crystal & space group & case & expt. & functional & remark & result \\
\hline
HfS$_2$ & R-3m, no. 166 & +1% uniaxial strain along [0001] & - & PBE0 & - & calculated smallest direct gap 3.732 eV \\
AgCuIn$_2$S$_4$ & I-42m, no. 121 & - & - & HISS & - & calculated smallest direct gap 1.726 eV; hole mass (harmonic mean over directions) 0.440 m_e \\
ClLi$_4$N & R-3m, no. 166 & -1% biaxial strain in the (0001) plane & - & rev-vdW-DF2 & - & calculated smallest direct gap 1.871 eV \\
BrIn & Cmcm, no. 63 & on the lattice of InI & unstrained BrIn (Cmcm): smallest direct gap = 2.33 eV (2 K, polarised reflection) & HSE06 & - & calculated smallest direct gap 2.518 eV \\
AlLuO$_8$Ta$_2$ & P2/m, no. 10 & on the lattice of ScAlTa2O8 & - & HSE06 & - & calculated smallest direct gap 3.943 eV \\
O$_4$SiTi & Cmmm, no. 65 & on the lattice of SnSiO4 & - & evGW0@r2SCAN & - & calculated smallest direct gap 3.067 eV \\
Cs2TlCl3 & Immm & +1.5% biaxial strain in the (001) plane & - & HSE06 & - & calculated smallest direct gap 5.146 eV; energy relative to the unstrained cell 1.289 meV/atom; mean in-plane stress, positive in tension 0.334 GPa \\
ordered Ga$_{0.2}$Al$_{0.8}$Sb$_{0.2}$As$_{0.8}$ & Imm2, no. 44 & at 6 GPa & - & PBEsol+D3 & - & calculated smallest direct gap 0.626 eV \\
InO$_3$Sb & R3m, no. 160 & - & - & MS-B86bl & - & calculated smallest direct gap 3.323 eV \\
CuAu-ordered AlCuSe$_2$ & - & -1.6% uniaxial strain along [110] & unstrained AlCuSe2 (I-42d): band gap = 2.67 eV (295 K) & HSE06+D3 & doubtful: the cell may not be fully relaxed & calculated smallest direct gap 2.157 eV; energy relative to the unstrained cell 0.749 meV/atom; uniaxial stress, positive in tension -0.972 GPa \\
MoSeTe & R3m, no. 160 & +1.5% biaxial strain in the (0001) plane & - & r2SCAN+rVV10 & - & calculated smallest direct gap 1.228 eV \\
GeRhTa & F-43m, no. 216 & - & - & PBEsol0 & - & calculated smallest direct gap 2.969 eV \\
Ba$_3$In$_4$O$_9$ & R-3, no. 148 & - & - & PBEsol & - & calculated smallest direct gap 1.702 eV \\
CaF$_6$Pd & Fm-3m, no. 225 & +1% biaxial strain in the (111) plane & - & vdW-DF-cx & - & calculated smallest direct gap 1.841 eV \\
La$_2$O$_4$Sr & C2/m, no. 12 & - & - & r²SCAN & - & calculated smallest direct gap 2.963 eV \\
solid hydrogen peroxide (HO) & - & +2.4% biaxial strain in the (110) plane & - & DD-r2SCANH & - & calculated smallest direct gap 10.60 eV \\
ordered In$_{0.5}$Ga$_{0.5}$I$_3$ & C2, no. 5 & - & - & mTASK & - & calculated smallest direct gap 2.347 eV \\
As$_2$B$_2$Ga$_2$PSb & P2, no. 3 & - & - & HSE06 & - & calculated smallest direct gap 0.501 eV; hole mass (harmonic mean over directions) 0.209 m_e \\
CdSnS3 & R-3 & on the lattice of ZnSnS3 & - & HSE06+D3(BJ) & - & calculated smallest direct gap 2.222 eV \\
As$_6$B$_7$N & I-4m2, no. 119 & on the lattice of B7NP6 & - & mTASK & - & calculated smallest direct gap 0.354 eV \\
H$_4$La$_4$S$_2$SeTe & C2/m, no. 12 & +0.8% biaxial strain in the (001) plane & - & TPSSh & - & calculated smallest direct gap 2.693 eV \\
AgBr$_3$Sn & P1, no. 1 & - & - & ωB97X & - & calculated smallest direct gap 7.749 eV \\
CaGeSr & F-43m, no. 216 & - & - & LDA & - & calculated smallest direct gap 0.335 eV \\
HNaSeZn & R-3m, no. 166 & +1.5% biaxial strain in the (11-20) plane, other dimensions held & - & M06-SX & - & calculated smallest direct gap 3.573 eV \\
ordered Cd$_{0.25}$Zn$_{0.75}$S$_{0.5}$Se$_{0.5}$ & Amm2, no. 38 & - & - & DD-RSH-CAM & - & calculated smallest direct gap 2.765 eV \\
GeSSc$_4$Te$_6$ & P-3m1, no. 164 & - & - & HSE03 & - & calculated smallest direct gap 1.171 eV \\
wurtzite MgS & - & started as wurtzite & - & DD-RSH-CAM & - & calculated smallest direct gap 5.375 eV \\
AuKMgSe$_2$ & P2/c, no. 13 & - & - & DD-RSH-CAM & - & calculated smallest direct gap 4.008 eV \\
YHBr2 & P63/mmc & +2.4% biaxial strain in the (0001) plane, other dimensions held & - & HSE06+D3 & - & calculated smallest direct gap 4.619 eV; energy relative to the unstrained cell 8.877 meV/atom; mean in-plane stress, positive in tension 2.553 GPa \\
HgPbS$_2$Sn$_4$Te$_4$ & Cm, no. 8 & - & - & LDA & - & calculated smallest direct gap 0.540 eV \\
S$_2$TeZn$_3$ & I2$_1$2$_1$2$_1$, no. 24 & - & - & HSE06 & - & calculated smallest direct gap 1.951 eV \\
CdSn4Se5 & I4/m & - & - & HSE06 & - & calculated smallest direct gap 0.452 eV \\